First-principles data

Calculations on GeSiO4 (C2) (at 12 GPa) with rigid-ion Morse (force field) yield an atomic volume of 12.4 Å³/atom.
With r²SCAN, we obtain for a 2D sheet of H₂ZnO₂ (+1% equibiaxial in-plane strain) a calculated Eg^dir of 3.017 eV.
With PBEsol, we obtain for intermetallic HgZn₂Sn (F4̄3m, #216) an atomic volume of 20.2 Å³/atom.
Calculations on GeSn3O4 (Cm) with r2SCAN+rVV10 yield an electron effective mass m* of 0.36 m_e.
With PBEsol, we obtain for AlBNAs (Pmm2, #25) (at a pressure of 4 GPa) a lattice constant a of 2.689 Å, a cell length b of 3.554 Å, a c lattice constant of 4.952 Å, a density of 4.447 g/cm^3, an average nearest-neighbour interatomic distance of 1.802 Å and a minimum first-shell distance around N of 1.560 Å.
With PBE+U, we obtain for intermetallic Eu₃Co₆Sn₅ (Immm, #71) a formation energy from the elements of -0.22 eV per atom.
Calculations on Zr₂NbO₆ (zirconium niobium oxide) (Immm, #71) with PW91 yield a density of states within about 0.2 eV of the Fermi energy of 0.631 states/eV per atom.
With PBE, we obtain for Zr2Co2AsSb (R3m) a density of 7.745 g/cm^3, an average nearest-neighbour interatomic distance of 2.531 Å, a lattice constant a of 4.219 Å, a c lattice constant of 20.73 Å and a ⟨d⟩ from the As site to its 4 NNs of 2.565 Å.
With GW (G0W0@PBE), we obtain for SiC₃ (P4̄m2, #115) (+1.5% biaxial strain parallel to (001)) a calculated electronic band gap of 2.44 eV.
With HSE06@PBE, we obtain for Nb₂O₅ (niobium oxide) (Pbam, #55) (+0.75% biaxial strain parallel to (010)) a calculated electronic band gap of 4.31 eV. In experiments on unstrained Nb2O5 (U3O8 type), the band gap is 3.3 eV.
With rev-vdW-DF2, we obtain for WVS₂Te₂ (P6̄m2, #187) a density of 7.292 g/cm^3, an average nearest-neighbour interatomic distance of 2.559 Å, a lattice constant a of 3.300 Å, a c lattice constant of 13.38 Å and a ⟨d⟩ from the V site to its 6 NNs of 2.671 Å.
Calculations on willemite-II Si₃N₄ with r²SCAN (remark: doubtful: it includes the strain energy of another functional's geometry) yield a total energy with respect to the P31c structure of 96.18 meV per atom.
With PBE+D3(BJ), we obtain for Sb₂SSeI₂ (P2₁/m, #11) a minimum first-shell distance around S of 2.512 Å and a longest center-to-vertex distance in the S coordination polyhedron of 2.686 Å.
With PET-OMAD-S (machine-learned potential), we obtain for hcp Cu (at a pressure of 6 GPa) (remark: without LO-TO splitting) a highest Γ-point phonon frequency of 278 cm^-1.
With PBE, we obtain for HfSnSi2O8 (I-4m2) a lattice constant a of 6.610 Å, a c lattice constant of 6.051 Å, a density of 6.046 g/cm^3 and an average nearest-neighbour interatomic distance of 1.722 Å.
With rVV10, we obtain for Sn₃CdO₄ (tin cadmium oxide) (P4mm, #99) a formation energy from the elements of -1.26 eV per atom.
With PW91, we obtain for PbSnS₂ (lead tin sulfide) (P4/mmm, #123) (at the lattice parameters of PbSnSe₂) (remark: doubtful: the gap is so narrow that the bands may be crossed or inverted) a calculated electronic band gap of 0.05 eV. In experiments on unstrained PbSnS2 (Pnma), the optical gap is 1.05 eV.
Calculations on CoNi₄Si₁₀ (cobalt nickel silicide) (I4/m, #87) with r²SCAN yield a density of states within about 0.4 eV of the Fermi energy of 0.195 states/eV per atom.
With LDA, we obtain for CdZnSeTe (P3m1) a lowest zone-centre optic mode frequency (negative when imaginary) of 32.55 cm^-1.
Calculations on intermetallic ScNi₂ (Fd3̄m, #227) with PBEsol (remark: without LO-TO splitting) yield a highest Γ-point phonon frequency of 342 cm^-1.
Calculations on Sn₂GeSiO₈ (P2/m, #10) with PBEsol yield a minimum first-shell distance around Ge of 1.888 Å and a longest center-to-vertex distance in the Ge coordination polyhedron of 1.927 Å.
Calculations on Mn₂PBr (Cm, #8) (+2% [100] uniaxial strain) with HSEsol yield a net magnetization of 0.00 Bohr magnetons per atom.
With PBEsol, we obtain for Mg₂CdZn₂O₅ (magnesium cadmium zinc oxide) (R3m, #160) a lattice constant a of 3.281 Å, a c lattice constant of 40.70 Å, a density of 4.881 g/cm^3 and an average nearest-neighbour interatomic distance of 1.984 Å.
Calculations on AuGaTe₂ (gold gallium telluride) (P6̄m2, #187) with PBE+D3 yield a density of states within about 0.4 eV of the Fermi energy of 0.478 states/eV per atom.
Calculations on a sheet of Al4TeSe2S (+4% uniaxial strain in its plane, at right angles to a shortest lattice vector) with PBEsol (remark: doubtful) yield an ionization potential (IP) of 5.28 eV.
Calculations on InGaPSb (Pmm2, #25) (-2.4% biaxial strain parallel to (100)) with PBE yield a lowest zone-centre optic mode frequency (negative when imaginary) of 48.52 cm^-1.
Calculations on Ni₂₀B₆Sn₃ (Fm3̄m, #225) (+1.5% [111] uniaxial strain) with r²SCAN yield a largest atomic spin magnetic moment of 0.059 μB, an elastic strain energy of 1.662 meV per atom and a uniaxial stress σ (positive in tension) of 3.492 GPa.
With revPBE, we obtain for a 2D sheet of GeBi₂Te₄ (+1% equibiaxial in-plane strain) a calculated Eg^dir of 0.556 eV.
With PBE, we obtain for Cu2Al2SbPCl2 (C2) (-0.8% biaxial strain in the (100) plane) an elastic strain energy of 0.897 meV per atom and a ⟨σ∥⟩ (tension positive) of -0.635 GPa.
Calculations on wurtzite GaSb (P6₃mc, #186) (-1% [112̄0] uniaxial strain) with SevenNet-0 (machine-learned potential) (remark: without LO-TO splitting) yield a highest Γ-point phonon frequency of 184 cm^-1. Measurements on unstrained GaSb (zinc blende, F-43m) find a highest zone-centre phonon of 225.6 cm⁻¹ (Raman scattering).
Calculations on HgS2 (Pa-3) with PET-MAD-S 1.6 (machine-learned potential) yield an atomic volume of 22.5 Å³/atom.
Calculations on cubic SrTiO₃ (+0.75% [111] uniaxial strain) with MACE-MPA-0 (machine-learned potential) yield an atomic volume of 12.3 Å³/atom. In the lab, unstrained SrTiO3 (Pm-3m) shows a volume of 11.91 Å³/atom (diffraction).